| Formula | Symmetry | Functional | Bulk modulus [GPa] | lab value |
|---|---|---|---|---|
| bcc Ta | - | EAM (force field) | 192 | bulk modulus 200 GPa |
| SnGe6Pb | P3m1 | SevenNet-0 (machine-learned potential) | 40 | - |